r²SCAN+rVV10 with HSE06 band edges run on I-42d ZnSiAs2(110) on Fd-3m Si(110) finished: valence band offset ΔE_v (positive if lower in Si) = -0.0880 eV, conduction band offset ΔE_c (positive if lower in Si) = 0.490 eV
r²SCAN+rVV10 run on ZnO (11-20) (P63mc) on AgGaTe2 (101) (I-42d) finished: W_sep = 0.723 J m⁻², d_min (film–substrate) = 1.87 Å, interface dipole (ID) = -0.309 eV
r²SCAN+rVV10 run on KF (100) (Fm-3m) on MgSc2S4 (110) (Fd-3m), fit 2 finished: W_sep = 0.557 J m⁻², d_min (film–substrate) = 2.01 Å, interface dipole (ID) = -1.57 eV
r²SCAN+rVV10 run on NaF (100) (Fm-3m) on HfO2 (100) (Pca21) finished: W_sep = 0.853 J m⁻², d_min (film–substrate) = 2.13 Å, interface dipole (ID) = -2.63 eV
r²SCAN+rVV10 run on SrWO4 (001) (I41/a) on Sb2S3 (100) (Pnma) finished: W_sep = 0.268 J m⁻², d_min (film–substrate) = 2.75 Å, interface dipole (ID) = 0.0641 eV
r²SCAN+rVV10 run on Gd2BiO2 (001) (I4/mmm) on MgO (100) (Fm-3m), fit 2 finished: d_min (film–substrate) = 3.31 Å, interface dipole (ID) = 0.389 eV
r²SCAN+rVV10 run on GaSb (111)A (F-43m) on CsO (010) (Immm) finished: W_sep = 0.703 J m⁻², d_min (film–substrate) = 2.05 Å, interface dipole (ID) = 2.47 eV
r²SCAN+U run on LiFeSi2O6 (P43) finished: theoretical bandgap energy = 3.54 eV
r²SCAN+rVV10 run on WN (0001) (P-6m2) on Cu (111) (Fm-3m), fit 3 finished: W_sep = 4.77 J m⁻², d_min (film–substrate) = 2.48 Å, interfacial contact potential = 0.307 eV
r²SCAN+rVV10 with HSE06 band edges run on Al2O3 (01-12) (R-3c) on AlAsO4 (01-12) (P3121) finished: valence band offset ΔE_v (positive if lower in AlAsO4) = 0.660 eV, conduction band offset ΔE_c (positive if lower in AlAsO4) = 2.63 eV
r2SCAN run on MgS (F-43m) finished: mass per unit volume = 2.06 g cm⁻³, energy relative to the most stable decomposition products = 31 meV per atom, cohesive energy per atom = 3.98 eV atom⁻¹ [measured: MgS (Fm-3m): cohesive energy 4 eV per atom (from formation heats); MgS (cubic, Fm-3m): density 2.68 g/cm³ (298 K)]
r2SCAN run on zirconium trialuminide (P63/mmc) finished: ΔH_f = -0.43 eV atom⁻¹ [measured: ZrAl3 (D023 tetragonal (tI16), I4/mmm): formation enthalpy -0.5348 eV/atom (298 K, solution calorimetry in liquid Al)]
HSE06 + SOC run on In0.0625Al0.4375Ga0.5N/AlN on AlN(10−10) (remark: this method failed a lab check: barrier for holes) finished: valence band offset ΔE_v (positive if lower in AlN) = 0.583 eV
r²SCAN+rVV10 run on P42/mnm TaO2(100) on I-42d CuAlTe2(110) (remark: this method failed a lab check: work of separation) finished: W_sep = 0.871 J m⁻²
r²SCAN+rVV10 run on Im-3m W(110) on Pm-3m ScPd3(110) finished: W_sep = 4.28 J m⁻², d_min (film–substrate) = 2.51 Å, interfacial contact potential = 0.317 eV
r²SCAN+rVV10 with HSE06 band edges run on SrO (100) (Fm-3m) on CdTe (110) (F-43m) finished: valence band offset ΔE_v (positive if lower in CdTe) = -1.08 eV, conduction band offset ΔE_c (positive if lower in CdTe) = 2.40 eV
r²SCAN+rVV10 with HSE06 band edges run on Pm-3m FeCo(110) on Pn-3m SiC2N4(110) (remark: this method failed a lab check: a barrier's change between two metals on one substrate) finished: φ_Bn = 3.08 eV, φ_Bp = 2.48 eV
HSE06 + SOC run on InxAl1−xAs (x = 0.625)/AlAs1−xSbx (x = 0.5) heterojunction, strained to InP (001) finished: conduction band offset ΔE_c (positive if lower in In0.625Al0.375As) = 0.573 eV, valence band offset ΔE_v (positive if lower in AlAs0.5Sb0.5) = -0.156 eV, theoretical band gap E_g of In0.625Al0.375As = 1.15 eV, theoretical band gap E_g of AlAs0.5Sb0.5 = 1.57 eV
r²SCAN+rVV10 run on Ar (100) (Fm-3m) on SrBi2Ta2O9 (100) (Cmc21) finished: W_sep = 0.163 J m⁻², d_min (film–substrate) = 3.26 Å, interface dipole (ID) = -0.375 eV
r²SCAN+rVV10 run on F-43m ZnS(110) on R-3c Ba3W2O9(11-23) finished: W_sep = 0.545 J m⁻², d_min (film–substrate) = 1.96 Å, interface dipole (ID) = 1.56 eV
HSE06 + SOC run on AlxGa1−xAs (x = 0.5)/In0.5Al0.3125Ga0.1875P heterojunction, strained to GaAs (001) finished: conduction band offset ΔE_c (positive if lower in Al0.5Ga0.5As) = -0.140 eV, valence band offset ΔE_v (positive if lower in In0.5Al0.3125Ga0.1875P) = 0.382 eV, theoretical band gap E_g of Al0.5Ga0.5As = 1.96 eV, theoretical band gap E_g of In0.5Al0.3125Ga0.1875P = 2.20 eV
HSE06 + SOC run on InAs1−xSbx (x = 0.125)/In0.125Al0.875As0.375Sb0.625 heterojunction, strained to GaSb (001) finished: conduction band offset ΔE_c (positive if lower in InAs0.875Sb0.125) = 1.22 eV, valence band offset ΔE_v (positive if lower in In0.125Al0.875As0.375Sb0.625) = 0.0395 eV, theoretical band gap E_g of InAs0.875Sb0.125 = 0.135 eV, theoretical band gap E_g of In0.125Al0.875As0.375Sb0.625 = 1.39 eV
r²SCAN+rVV10 run on HfO2 (001) (Pbca) on Sr2Si (100) (Pnma) finished: W_sep = 1.07 J m⁻², d_min (film–substrate) = 2.37 Å, interface dipole (ID) = 1.65 eV
r²SCAN+rVV10 run on SiTe2 (0001) (P-3m1) on Li2Se (111) (Fm-3m) (remark: this method failed a lab check: work of separation) finished: W_sep = 0.268 J m⁻²